- tetragonal ordered ZnS0.5Se0.5 [P-4m2]: mBJ calculated direct gap Eg,dir 3.194 eV
- ZnGeN2 [R3m]: HSE06 calculated direct gap Eg,dir 0.299 eV [experiment: ZnGeN2 (Pna21): band gap = 3.3 eV (approximate value)]
- wurtzite BN, +2.4% (0001) biaxial strain, out-of-plane dimension fixed: revPBE+D3 calculated direct gap Eg,dir 8.034 eV [experiment: BN (hexagonal (layered), P63/mmc): smallest direct gap = 6.42 eV (film, 300 K, photocurrent excitation spectroscopy)]
- tetragonal ordered Al0.5In0.5Sb [P-4m2], uniaxial strain ∥ [001]: +1.5%, transverse dimensions constant: PBE calculated direct gap Eg,dir 0.592 eV